Q: What does r2SCAN+U give for Nb2Cu3O8 in P-1?
A: The E_form is -1.98 eV per atom.

Task: estimate the r2SCAN+DMFT at 600 K result for epsilon-TaN in P-62m.
Answer: relative DMFT spectral weight of the magnetic ions at the poorer gap edge (taken as 0 for no gap or a gap set by a wide band) 0.00 %

Task: estimate the DFT-r2SCAN result for NaBO2 in R-3c.
Answer: crystal density 2.54 g/cc, E_compound − E_competing phases -27 meV atom⁻¹ and E_coh 5.67 eV per atom
In experiments on it, the density is 2.46 g/cm³ (298 K).

Q: What does DFT-r2SCAN give for PbNiTh in F-43m?
A: The crystal density is 11.37 g/cc, the E_compound − E_competing phases is -102 meV atom⁻¹ and the E_coh is 5.04 eV per atom.

Q: What does r2SCAN+U+rVV10 give for Cu2Sr4O7 in P21/c?
A: The shear modulus G is 62 GPa and the Young's modulus of elasticity is 156 GPa.

Task: estimate the DFT-r2SCAN result for WNiSr2O6 in P21/c.
Answer: mean atomic volume 12.2 Å³/atom
In experiments on WNiSr2O6 (I4/m), the volume is 12.22 Å³/atom (diffraction).

Q: What does DFT-r2SCAN give for TiAlNaO4 in Pmc21?
A: The E_form is -3.04 eV per atom.

Q: What does r2SCAN+U give for BaMn2F6 in P-31m?
A: The B_0 is 59 GPa.

Task: estimate the r2SCAN+DMFT at 600 K result for Mn2Sr5N6 in C2/c (double counting: following, bands: r2scan, kelvin: 600).
Answer: relative DMFT spectral weight of the magnetic ions at the poorer gap edge (taken as 0 for no gap or a gap set by a wide band) 0.00 %

Task: estimate the DFT-HSE06 result for LuAs3O9 in Cc.
Answer: calculated band gap E_g 5.33 eV

Q: What does DFT-HSE06 give for Bi2Sr2S5 in Pnma?
A: The calculated band gap E_g is 1.74 eV.

Task: estimate the DFT-HSE06 result for ZrNa2TeO6 in P21/c.
Answer: calculated band gap E_g 4.68 eV

Task: estimate the r2SCAN+rVV10 result for the (130) surface of GeTe2 in Ibam.
Answer: surface energy per unit area 0.18 J/m^2

Q: What does DFT-r2SCAN give for tetrataenite (NiFe)?
A: The E_form is -0.10 eV per atom.

Task: estimate the DFT-r2SCAN result for Nb3B2 in P4/mbm.
Answer: net magnetic moment μ 0.00 μ_B/atom

Q: What does DFT-r2SCAN give for a (310) slab of Sc6Te2Se in C2/m?
A: The work function φ is 3.34 eV.